DFT results

- tetragonal trititanium aluminide (I4/mmm): GGA-PBE magnetic moment per atom 0.00 μB per atom
- La2S3 (Pnma): r2SCAN+D4 atomic volume 25.0 Å3/atom; vs measured: volume = 25.78 Å³/atom (diffraction)
- monoclinic Na4TlI3Br2 (C2/m): HSE calculated energy band gap 3.68 eV
- tetragonal BaNdFe2O5 (P4/mmm): r2SCAN+U (remark: 4f moments left out) magnetic moment per atom 0.00 μB per atom
- cubic ScHfAl4 (F-43m): r²SCAN calculated density 5.25 g/cm^3, decomposition energy (negative if stable) 6 meV per atom, cohesion energy 4.64 eV/atom, density of states at the Fermi level 0.30 per eV per atom
- alpha-cadmium orthotellurate: an optimally tuned hybrid (PBE-based, with a spin-orbit correction) calculated direct–fundamental bandgap difference (optimally tuned hybrid functional) 0.00 eV
- tetragonal BaSb (P41212): GGA-PBE formation energy from the elements -0.95 eV/atom
- Zr2TiFe3Si3 (Ima2): r²SCAN largest atom-resolved magnetic moment 2.18 μB, saturation magnetisation μ_0M_s 0.00 T, magnitude of the spin polarization at the Fermi level 0.0 %, E(lowest non-FM order) − E(FM) -106 meV per magnetic atom